DFT results

TiCu5 (Cmmm), on the lattice of TiPt5 | r2SCAN meta-GGA (remark: without LO-TO splitting) | maximum zone-center phonon frequency (no LO-TO splitting) 175 cm-1
LaBiCu₂O₂Te₂ (P4mm), on the lattice of LaYCu2O2Te2 | DFT (PBEsol) (remark: without LO-TO splitting) | maximum zone-center phonon frequency (no LO-TO splitting) 409 cm-1
intermetallic Pt₂CuGa (Cmmm) | r2SCAN meta-GGA (remark: without LO-TO splitting) | maximum zone-center phonon frequency (no LO-TO splitting) 226 cm-1
Ba4As2HBr (R-3m), +3% biaxial strain in the (0001) plane | HSE06 hybrid DFT (remark: without LO-TO splitting) | maximum zone-center phonon frequency (no LO-TO splitting) 578 cm-1
Co2PdAl3 (P4/mmm) | HSE06 hybrid DFT (remark: without LO-TO splitting) | maximum zone-center phonon frequency (no LO-TO splitting) 418 cm-1
BeHgGe2P4 (I-4) | DFT (PBEsol) (remark: without LO-TO splitting) | maximum zone-center phonon frequency (no LO-TO splitting) 538 cm-1
beryllium zinc mercury sulfide (Be₂ZnHgS₄) (P4̄2m) | PET-OMAD-S (machine-learned potential) (remark: without LO-TO splitting) | maximum zone-center phonon frequency (no LO-TO splitting) 543 cm-1
HfNb₃CN₂ (Imm2) | MACE-MPA-0 (machine-learned potential) (remark: without LO-TO splitting) | maximum zone-center phonon frequency (no LO-TO splitting) 558 cm-1
intermetallic SrBa₂Zn₂Ga₂ (R3̄m) | PET-OMat-S (machine-learned potential) (remark: without LO-TO splitting) | maximum zone-center phonon frequency (no LO-TO splitting) 155 cm-1
Hf4CN3 (Cmmm) | r2SCAN meta-GGA (remark: without LO-TO splitting) | maximum zone-center phonon frequency (no LO-TO splitting) 644 cm-1
Hf₂ZrS₄Te₂ (P3m1), at 1 GPa | r2SCAN+D3(BJ) (remark: without LO-TO splitting) | maximum zone-center phonon frequency (no LO-TO splitting) 321 cm-1
TeO2 (C2), at 3 GPa | DFT (PBEsol) (remark: without LO-TO splitting) | maximum zone-center phonon frequency (no LO-TO splitting) 706 cm-1; vs observed: TeO2 (P41212): highest zone-centre phonon = 786 cm⁻¹ (at 85 K, by Raman scattering, on a single crystal)
intermetallic Au₃In (P4/mmm) | HSE06 hybrid DFT (remark: without LO-TO splitting) | maximum zone-center phonon frequency (no LO-TO splitting) 149 cm-1
magnesium mercury zinc sulfide (Mg₂HgZnS₄) (P3m1), at 1 GPa | r2SCAN meta-GGA (remark: without LO-TO splitting) | maximum zone-center phonon frequency (no LO-TO splitting) 393 cm-1
europium manganese cobalt phosphide (EuMnCoP₂) (I4̄m2) | DFT (PBEsol) (remark: without LO-TO splitting) | maximum zone-center phonon frequency (no LO-TO splitting) 435 cm-1
LaCu₂BiO₂Se₂ (P4mm) | AM05 (remark: without LO-TO splitting) | maximum zone-center phonon frequency (no LO-TO splitting) 423 cm-1
Zn2Hg2SeTe3 (P3m1) | MACE-MPA-0 (machine-learned potential) (remark: without LO-TO splitting) | maximum zone-center phonon frequency (no LO-TO splitting) 175 cm-1
titanium gallium nitride (Ti₂GaN) (R3̄m) | r2SCAN meta-GGA (remark: without LO-TO splitting) | maximum zone-center phonon frequency (no LO-TO splitting) 597 cm-1
TiZrC2 (R-3m) | MACE-MPA-0 (machine-learned potential) (remark: without LO-TO splitting) | maximum zone-center phonon frequency (no LO-TO splitting) 665 cm-1
MgPt2Ni (Cmmm), +6.75% shear strain between [010] and [100] | DFT (PBEsol) (remark: without LO-TO splitting) | maximum zone-center phonon frequency (no LO-TO splitting) 367 cm-1
sodium lithium indium iodide (Na₂LiInI₄) (I4/mmm) | r2SCAN meta-GGA (remark: without LO-TO splitting) | maximum zone-center phonon frequency (no LO-TO splitting) 240 cm-1
intermetallic HfZrMoCo (P4mm), on the lattice of HfZrMoRh | DFT (PBEsol) (remark: without LO-TO splitting) | maximum zone-center phonon frequency (no LO-TO splitting) 195 cm-1
Ge5SSe2Te2 (R3m), +2% biaxial strain in the (0001) plane | PET-OMat-S (machine-learned potential) (remark: without LO-TO splitting) | maximum zone-center phonon frequency (no LO-TO splitting) 225 cm-1
magnesium cadmium tin arsenide (MgCdSn₂As₄) (I4̄) | r2SCAN meta-GGA (remark: without LO-TO splitting) | maximum zone-center phonon frequency (no LO-TO splitting) 287 cm-1
HfTa2WO10 (P4mm), +5.4% shear strain between [110] and [001] | CHGNet 0.3.0 (machine-learned potential) (remark: without LO-TO splitting) | maximum zone-center phonon frequency (no LO-TO splitting) 957 cm-1
L12 Ag₃In | DFT (PBEsol) (remark: without LO-TO splitting) | maximum zone-center phonon frequency (no LO-TO splitting) 157 cm-1
Ba₅Bi₂OSe (P4/mmm), on the lattice of Ba5Bi2OTe | DFT (PBEsol) (remark: without LO-TO splitting) | maximum zone-center phonon frequency (no LO-TO splitting) 196 cm-1
TlAlCl₂F₄ (C2/m) | DFT (PBEsol) (remark: without LO-TO splitting) | maximum zone-center phonon frequency (no LO-TO splitting) 629 cm-1
chalcopyrite AgGaTe₂ | r2SCAN meta-GGA (remark: without LO-TO splitting) | maximum zone-center phonon frequency (no LO-TO splitting) 201 cm-1
intermetallic TiMo₅ (Cmmm), on the lattice of VMo5 | HSE06 hybrid DFT (remark: without LO-TO splitting) | maximum zone-center phonon frequency (no LO-TO splitting) 313 cm-1
beryllium zinc telluride (Be₃Zn₂Te₅) (R3m) | DFT (PBEsol) (remark: without LO-TO splitting) | maximum zone-center phonon frequency (no LO-TO splitting) 494 cm-1
RbKAg2Se2 (P-3m1) | DFT (PBEsol) (remark: without LO-TO splitting) | maximum zone-center phonon frequency (no LO-TO splitting) 156 cm-1